DFT results

revPBE+D3 run on monoclinic K3YF6 finished: computed bandgap = 6.79 eV
r2SCANh run on dimorphite (As4S3) finished: C33 = 8.2 GPa, C44 = 4.2 GPa, C66 = 3.7 GPa
PBE0 run on scheelite-type BaWO4 (remark: the highest of several in any direction) finished: zone-center LO phonon frequency = 917 1/cm
vdW-DF3-opt2 run on hexagonal Cr2GaC in P6_3/mmc finished: C33 = 331 GPa, C44 = 133 GPa, C66 = 120 GPa
PBE run on ZrNiSn half-Heusler finished: rigidity modulus μ of the isotropic aggregate = 73.1 GPa, isotropic Young's modulus = 183 GPa, effective isotropic Poisson ratio = 0.250, C11 = 233 GPa, C12 = 66.6 GPa, C13 = 66.6 GPa [experiment: shear modulus 75.1 GPa (half-Heusler, isotropic polycrystal, printed as c44, RUS), Young's modulus 214 GPa (half-Heusler, polycrystal, RUS), Poisson's ratio 0.249 (half-Heusler, polycrystal, RUS)]
B3LYP run on α-NaFeO2-type KBiSe2 finished: computed bandgap = 2.04 eV [experiment: optical gap 1.09 eV (at room temperature, by diffuse reflectance, on a powder)]
r2SCAN0 run on α-FeP4 in P21/c finished: V/N = 14.3 A^3/atom [experiment: FeP4 (C2221): volume 14.13 Å³/atom (diffraction)]
revPBE run on rock-salt SnTe in Fm-3m finished: C33 = 105 GPa, C44 = 16.4 GPa, C66 = 16.4 GPa [experiment: C44 9.7 GPa (rock salt, 293 K)]
HSE06+D3 run on orthorhombic InVO4 finished: V/N = 13.2 A^3/atom [experiment: volume 13.53 Å³/atom (diffraction)]
optB88-vdW run on hashemite (BaCrO4) finished: K0 = 55 GPa [experiment: bulk modulus 53 GPa]
HSE06 run on olivine-type Cd2GeO4 finished: ΔEf = -1.43 eV per atom
HSE06+D3 run on Os in P63/mmc finished: Debye temperature = 519 K [experiment: Debye temperature 500 K (low-temperature value)]
PBE run on monoclinic SrMgF4 in P2_1 finished: b-axis lattice constant = 17.081 Å, unit cell dimension c = 7.891 Å, ∠(a, c) = 104.84 degrees
B3LYP run on α-MnMoO4 finished: unit-cell parameter a = 10.606 Å, b-axis lattice constant = 9.650 Å, unit cell dimension c = 7.201 Å, ∠(a, c) = 105.60 degrees [experiment: a = 10.469, b = 9.516, c = 7.143 Å (single crystal, single-crystal X-ray diffraction, on the paper's own axes)]
HSE06 run on siderite (FeCO3) in R-3c finished: computed minimum vertical gap between the valence and conduction bands = 3.80 eV
optB88-vdW run on Pr3Ga3Ge2O10S3 in P-62c finished: V/N = 15.8 A^3/atom
PBE+D3 run on B19 TiPt in Pmma finished: unit-cell parameter a = 4.574 Å, b-axis lattice constant = 2.740 Å, unit cell dimension c = 4.815 Å [experiment: a = 4.59 Å (powder, X-ray diffraction, on the paper's own axes)]
HSE06 run on monoclinic K3GdF6 in P2_1/c finished: ΔEf = -3.41 eV per atom
HSE06 run on monoclinic InSb2S4Cl in C2/m, geometry from r2SCAN plus rVV10 nonlocal correlation finished: computed bandgap = 2.20 eV [experiment: band gap 1.8 eV (UV-vis diffuse reflectance)]
r2SCANh run on pyrochlore La2Hf2O7 in Fd-3m finished: unit-cell parameter a = 10.758 Å [experiment: a = 10.792 Å (polycrystal, 295 K, synchrotron X-ray diffraction)]
HSEsol run on eulytine (Bi4Si3O12) (remark: of the electrons alone, at long wavelengths) finished: refractive index = 1.94, Δn = 0.000 [experiment: refractive index 2.05 (at 589 nm)]
r2SCAN+D3 run on MoSi2-type Hf2Cu finished: unit-cell parameter a = 3.143 Å, unit cell dimension c = 11.080 Å [experiment: a = 3.17, c = 11.133 Å (X-ray powder diffraction)]
revPBE+D3 run on monoclinic BaNd2Ti3O10 in P2_1/m (remark: of the electrons alone, at long wavelengths) finished: refractive index = 2.31, Δn = 0.115
B3LYP run on cubic CeIn3 in Pm-3m (remark: in its own antiferromagnetic order) finished: net magnetization = 0.00 μB per atom
PBE0 run on trigonal Pd3P2S8 in P-3m1, geometry from r2SCAN plus rVV10 nonlocal correlation finished: computed bandgap = 3.31 eV [experiment: optical gap 2.2 eV (approximate value)]
PET-MAD (a learned potential that was trained on r2SCAN), at its own relaxed structure and not DFT's run on cubic Li2S finished: V/N = 15.3 A^3/atom [experiment: volume 15.62 Å³/atom (diffraction)]
r2SCAN0 run on iridarsenite (IrAs2) in P21/c finished: ΔEf = -0.73 eV per atom
r2SCANh run on beta-SrCN2 in R-3m finished: computed minimum vertical gap between the valence and conduction bands = 5.18 eV
HSE06+D3 run on bertrandite Be4Si2O7(OH)2 finished: rigidity modulus μ of the isotropic aggregate = 81.4 GPa, isotropic Young's modulus = 179 GPa, effective isotropic Poisson ratio = 0.102, C11 = 225 GPa, C12 = 5.4 GPa, C13 = 22.7 GPa
r2SCAN0 run on hexagonal Ni2Mo3O8 in P6_3mc, structure from r2SCAN with a Hubbard U correction finished: computed bandgap = 3.74 eV [experiment: band gap 1.7 eV (polar hexagonal A2Mo3O8 (kamiokite type), single crystal, optical transmittance)]
optB86b-vdW run on greenockite (CdS) finished: ΔEf = -0.65 eV per atom [experiment: formation enthalpy -144 kJ/mol (298 K)]
vdW-DF3-opt2 run on monoclinic K2EuSiSe5 in P2_1/c finished: V/N = 27.6 A^3/atom [experiment: volume 28.44 Å³/atom (171 K, diffraction)]